Calculated properties

Within PET-MAD-S 1.6 (machine-learned potential), orthorhombic Ag₃Al₃Li₂ (Pmmm, no. 47) (periodic 1/1 multilayer) is found to have a volume of 15.8 Å³/atom.

Within MACE-MPA-0 (machine-learned potential), a two-dimensional (2D) nanosheet of BeCSSi (remark: doubtful: it includes the strain energy of another functional's geometry) is found to have a formation energy of 0.17 eV/atom.

Within DFT-PBE, monoclinic Cu₃Ir₂Ni₃ (P2/c, no. 13) (periodic 2/2 multilayer) is found to have a mean distance from Ni to its 12 nearest neighbours of 2.586 Å and a mean distance from Cu to its 12 nearest neighbours of 2.602 Å.

hexagonal CPb₂Sn (P6₃mc, no. 186) was studied in SevenNet-0 (machine-learned potential), where its volume equals 26.7 Å³/atom.

monoclinic S₃SeSn₂ (C2, no. 5) was studied in DFT (LDA), where its mean electron effective mass equals 0.31 m_e.

InGaPBi (P3m1) was studied in PBE+D3(BJ), where its density of states within about 0.4 eV of the Fermi level equals 0.309 states/eV per atom.

Within DFT-PBEsol, trigonal Hg₂SSeTe₂Zn₂ (P3m1, no. 156) (periodic 1/1 multilayer) is found to have a density of 6.779 g/cm³, a mean distance to the nearest neighbour of 2.501 Å, a lattice constant a of 4.268 Å, a lattice constant c of 13.95 Å, a mean distance from Se to its 4 nearest neighbours of 2.603 Å and a mean distance from S to its 4 nearest neighbours of 2.528 Å.

Within DFT-r2SCAN, wurtzite magnesium selenide (P6₃mc, no. 186) is found to have a theoretical band gap of 3.35 eV. In the lab, MgSe (zinc blende, F-43m) shows a band gap of 4.05 eV (300 K).

tetragonal AgF₆Mg₂Rb (P4/mmm, no. 123) (periodic 1/1 multilayer) was studied in DFT-PBEsol, where its hole mass (harmonic mean over directions) equals 3.073 m_e.

Within WC, hexagonal NbC (columbium carbide) (P6̄m2, no. 187) is found to have a volume of 11.3 Å³/atom. In experiments on NbC (Fm-3m), the volume is 11.16 Å³/atom (diffraction).

Within DFT-PBEsol, orthorhombic AgCl₂Na (Pmmn, no. 59) (periodic 2/2 multilayer) (remark: doubtful) is found to have a hole mass (harmonic mean over directions) of 1.251 m_e.

monoclinic GeO₄Si (P2₁, no. 4) was studied in DFT-PBEsol, where its lattice constant a equals 4.994 Å, its lattice constant b equals 5.033 Å, its lattice constant c equals 7.034 Å, its density equals 3.094 g/cm³, its mean distance to the nearest neighbour equals 1.665 Å and its β of the conventional cell equals 90.23 °.

Within DFT-PBEsol, HfZrC2 (P-6m2) (remark: doubtful: it includes the strain energy of another functional's geometry) is found to have a formation energy of -0.81 eV/atom.

Within PBE+D3(BJ), a two-dimensional (2D) nanosheet of GaIn₂Se₄ (bilayer, 0° twist, Se atop Se) is found to have a density of states within about 0.2 eV of the Fermi level of 0.441 states/eV per atom and a binding energy of the two layers of 0.183 J/m².

A sheet of MoTe2 (two layers, turned 180°, Te over Te) was studied in PBE+D3(BJ), where its electron affinity equals 3.77 eV.

cubic Tc (technetium) (Fm3̄m, no. 225) was studied in DFT-PBE, where its density of states within about 0.4 eV of the Fermi level equals 1.112 states/eV per atom, its Drude plasma energy (mean over directions) equals 10.34 eV and its resistivity times mean free path, ρλ (mean over directions) equals 3.510 10⁻¹⁶ Ω m².